Computed values

* C₉Fe₃O₉Te₂ [P1̄], at 0.5 GPa: B1WC theoretical bandgap energy 2.67 eV
* Pd₄NiAuIn₆ [I4/mmm]: HSEsol theoretical bandgap energy 0.00 eV
* Cs₂Cu₂HfSe₄ [P2], C222 order with 50% unlike pairs: HSE06 theoretical bandgap energy 2.37 eV
* Rb3SbF6 [R3], +2% biaxial strain in the (0001) plane, other dimensions held: r²SCAN theoretical bandgap energy 4.99 eV
* Ti₅S₄Se₆ [C2/m], on the lattice of Hf5S4Se6: HSE06+D3(BJ) theoretical bandgap energy 0.84 eV
* YCuP₂S₆ [P3̄1c]: rev-vdW-DF2 theoretical bandgap energy 1.25 eV
* Ta₅VCr₂ [I4/mmm], +4.5% biaxial strain in the (110) plane: HSEsol theoretical bandgap energy 0.00 eV
* strontium orthostannate (Sr₂SnO₄) [P4₂/ncm], +2.4% biaxial strain in the (001) plane: HSE06 theoretical bandgap energy 4.28 eV; vs experimental value: unstrained Sr2SnO4 (Cmce): optical gap = 4.6 eV (roughly, at an unstated temperature, by optical absorption)
* MgAu2SiS2TeSe [Cc]: TM theoretical bandgap energy 0.00 eV
* C₂N₄O₄Se₃ [C2/c]: r²SCAN+D3(BJ) theoretical bandgap energy 1.28 eV
* Y₂Ru₃Au [R3̄m]: HSE06 theoretical bandgap energy 0.00 eV
* Pt₃Ni₂ [P1̄], no spin: LDA theoretical bandgap energy 0.00 eV